Calculated properties

Crystal; Symmetry; experiment; Theory; Bulk modulus [GPa]
Ca₂N; R-3m, no. 166; bulk modulus = 45 GPa (synchrotron powder XRD in a diamond-anvil cell at room temperature); revPBE+D3, Reuss's bound, as under hydrostatic pressure; 36
zinc-blende AlP; F-43m; bulk modulus = 95 GPa; GGA-PBEsol; 87
Nb; -; bulk modulus = 170.2 GPa (bcc); vdW-DF2; 155
diopside (CaMgSi₂O₆); -; bulk modulus = 114 GPa (diopside, 298 K, isothermal); revTPSS, Reuss's bound, as under hydrostatic pressure; 105
hexagonal close-packed Lu; -; bulk modulus = 47.6 GPa (CRC handbook value); r²SCAN+rVV10; 49
AlAs; -; bulk modulus = 77 GPa (zincblende); r²SCAN+rVV10; 78
Ni₂SiO₄; Fd-3m, no. 227; bulk modulus = 223 GPa (γ (spinel), isothermal, Birch-Murnaghan fit with K' fixed at 4, static compression); PBEsol, Reuss's bound at 300 K, on the crystal relaxed again in that; 213
hausmannite (Mn₃O₄); -; bulk modulus = 137.4 GPa; HSE; 140
1T-TiSe₂; -; -; HSEsol, Reuss's bound, as under hydrostatic pressure; 23
Ti₂CS MAX phase; -; bulk modulus = 191 GPa (MAX phase); OFR2; 192
sylvanite (AgAuTe₄); -; bulk modulus = 41.1 GPa (low-pressure monoclinic P2/c, single crystal, 300 K, high-pressure XRD); BLYP, Reuss's bound, as under hydrostatic pressure; 14
thenardite-type Cd₂SiO₄; -; bulk modulus = 119.5 GPa (thenardite structure, high-pressure structure refinement); HSE; 123
NbSe₃; P2₁/m, no. 11; -; SCAN; 34
CaB₃O₃(OH)₅·4H₂O; P2₁/c, no. 14; -; PBE+D3; 33
SmAlO₃ perovskite; -; bulk modulus = 198 GPa (perovskite, isotropic aggregate); B3LYP; 188
szomolnokite (FeSO₄·H₂O); C2/c, no. 15; bulk modulus = 45.2 GPa (high-pressure XRD); LAK; 54